Computed values

## NiV6Ge [#200], (100)-oriented surface
RPBE results
hydrogen adsorption energy calculated with the RPBE functional: -0.76 eV

## Ga3AlP4 [P-43m], neutral Ga vacancy, Ga-rich
r2SCAN results
defect formation enthalpy ΔH_f: 4.94 eV

## In2Pt5Pd5 [#12]
r2SCAN results
K_0: 202 GPa

## vacancy-ordered double perovskite HfRb2Cl6 [#225]
r2SCAN+rVV10 results
volume per atom: 28.0 Å³ per atom

## Zr4SiTe2 [I4/mcm]
r2SCAN results
theoretical density: 6.85 g cm⁻³
decomposition energy (negative if stable): 34 meV atom⁻¹
cohesive energy per atom: 5.49 eV per atom
density of states at the Fermi level: 0.61 per eV per atom

## Al2SiTe [#122], point defect Cl_{i}
r2SCAN, against HSE06's band edges results
donor level below the CBM: 0.57 eV
acceptor CTL w.r.t. VBM: 1.02 eV
energy separation between the deepest defect level and the nearest band edge: 0.57 eV

## In2Pd [#225], (331)-oriented surface
r2SCAN+rVV10 results
WF: 4.33 eV

## NiAsO3 [#162], neutral point defect V_{Ni}
r2SCAN+U results
change in total cell magnetization due to one vacancy: 1.96 μ_B

## SiO2 [#8]
G0W0 from r2SCAN results
calculated E_g (G0W0): 9.84 eV
observed: SiO2 (phase not stated): band gap 9.0 eV (300 K)

## AlHg2CuS4 [#121]
the study of doping limits (r2SCAN, against HSE06's band edges) results
E_F − E_V at the p-type doping limit: 0.55 eV
n-type pinning energy below the CBM: 0.17 eV

## Ti3MnSr4O12 [#229]
r2SCAN+U results
ΔE_f: -3.23 eV per atom

## InNdO3 [#62], (121)-oriented surface
r2SCAN results
surface energy: 1.25 J/m^2

## orthorhombic LaInO3 [Pnma]
derived from a search for surface states (r2SCAN) results
remark: may differ on a face or cut of like energy
fraction of the bulk semilocal band gap retained at the surface: 79 %

## Li6Hg2O [Fm-3m]
r2SCAN results
K_0: 28 GPa

## Pt5Sc6 [#71]
r2SCAN+rVV10 results
ΔE_f: -1.20 eV per atom

## Y6ZnGe2S14 [P3]
HSE06 results
calculated E_g^dir: 3.04 eV

## MgZr3O [Cmcm]
r2SCAN results
elongation of the Wulff shape: 1.05
Wulff shape flatness: 1.003
area fraction of the dominant facet family in the Wulff shape: 24 %
⟨γ⟩_Wulff: 1.62 J/m^2
energy of formation for a particle 5 nanometres in size: -0.896 eV per atom
sphericity Ψ of the equilibrium particle shape: 0.95

## ZrSr6O8 [#225], (311)-oriented surface
r2SCAN results
remark: may be polar
surface energy: 1.19 J/m^2

## Al15Ag16SbSe8S24 [#1]
HSE06 results
calculated electronic band gap E_g with SOC included: 2.29 eV
theoretical density: 4.22 g cm⁻³
decomposition energy (negative if stable): 27 meV atom⁻¹

## chalcopyrite MgSiAs2, (110)-oriented surface
band alignment in G0W0 (on r2SCAN's bands) results
ionization energy (G0W0): 6.02 eV
electron affinity χ of the lowest-energy surface from G_0W_0: 3.94 eV

## ScCs3Se3 [#12]
r2SCAN results
theoretical density: 3.80 g cm⁻³
decomposition energy (negative if stable): -54 meV atom⁻¹
cohesive energy per atom: 3.61 eV per atom

## orthorhombic InAgS2
HSE06 results
calculated E_g^dir: 1.66 eV
theoretical density: 4.79 g cm⁻³
decomposition energy (negative if stable): -63 meV atom⁻¹
observed: band gap 1.98 eV (300 K, polarized electroreflectance); InAgS2 (chalcopyrite, I-42d): density 4.97 g/cm³

## ilmenite-type SnZnO3
an optimally tuned hybrid with spin-orbit coupling results
calculated electronic band gap: 4.03 eV
observed: optical gap 3.7 eV (at an unstated temperature, by optical absorption)

## WC [Fm-3m]
r2SCAN results
net spin moment: 0.00 μB/atom